Mo₂GeSi₃ (Amm2) was studied in SevenNet-l3i5 (machine-learned potential) (remark: without LO-TO splitting), where its top zone-centre optical mode equals 441 1/cm.

AgPdO₂ (Pmmm) (biaxially strained by +1% in the (001) plane) was studied in BEEF-vdW (remark: without LO-TO splitting), where its top zone-centre optical mode equals 502 1/cm.

SnHf₂C MAX phase was studied in SevenNet-0 (machine-learned potential), where its V/N equals 18 Å³ per atom.

T′-CuLa₂O₄ (biaxially strained by +2% in the (001) plane) was studied in r²SCAN, where its ab-plane electron-phonon resistivity at 300 K equals 36.79 μΩ-cm, its λep equals 0.281 and its electron mean free path at 300 K equals 7.276 nm.

Within r²SCAN, Ga4AlN4As (I-4m2) is found to have a heat of formation of -0.6 eV atom⁻¹.

GaIn₅As₆ (P31m) was studied in PET-OMat-S (machine-learned potential), where its polycrystalline longitudinal sound velocity equals 3.997 km s⁻¹, its polycrystalline transverse sound velocity equals 2.255 km s⁻¹ and its Debye temperature (elastic) equals 244.2 K.

Au₅Cr (Pmmm) was studied in r²SCAN, where its lattice parameter along the a axis equals 4.036 Å, its b equals 4.155 Å, its length of lattice vector c equals 12.30 Å, its mass density equals 16.69 g/cm3 and its avg. NN distance rNN equals 2.850 Å.

Within HSE06+D3(BJ), Pt₃SSe₂Te₃ (P3m1) is found to have a density of electronic states g(E) within roughly 0.2 eV on either side of the Fermi level of 0.234 states/eV per atom, a Voigt–Reuss–Hill shear modulus of 52.38 GPa, a Young's modulus (Voigt–Reuss–Hill average) of 130.3 GPa, a c11 of 215.3 GPa, a c12 of 69.10 GPa and a c13 of 54.41 GPa.

Within PBE0, VSnO4 (Cmmm) is found to have a V/N of 11 Å³ per atom.

In₃MgBa₂ (Cm) (1 GPa) was studied in r²SCAN, where its lowest zone-center optical phonon frequency (negative if imaginary) equals 58.94 1/cm.

SrAgZnSi2 (I-4m2) was studied in GGA-PBEsol, where its lowest zone-center optical phonon frequency (negative if imaginary) equals 82.55 1/cm, its ab-plane electron-phonon resistivity at 300 K equals 12.91 μΩ-cm, its phonon-limited resistivity along the c axis at 300 K equals 16.04 μΩ-cm, its λep equals 0.287 and its electron mean free path at 300 K equals 14.58 nm.

Within WC, Ca2Si (Fm-3m) is found to have a V/N of 30 Å³ per atom.

Within GGA-PBEsol, damiaoite (In₂Pt) (uniaxial strain ∥ [110]: +1.5%) is found to have a V/N of 22 Å³ per atom. Experimentally, unstrained In2Pt (Fm-3m) has a volume of 21.48 Å³/atom (diffraction).

Within PET-OMat-S+D3(BJ) (machine-learned potential), Cu₂TeI₆ (R3̄) is found to have a compression modulus of 18 GPa.

Within PET-OMAD-S (machine-learned potential), Ba2PtSi (R3m) is found to have a heat of formation of -0.7 eV atom⁻¹.

Within optB88-vdW, PdRb₂P₂ (Cmcm) (remark: doubtful: it includes the strain energy of another functional's geometry) is found to have a heat of formation of -0.6 eV atom⁻¹.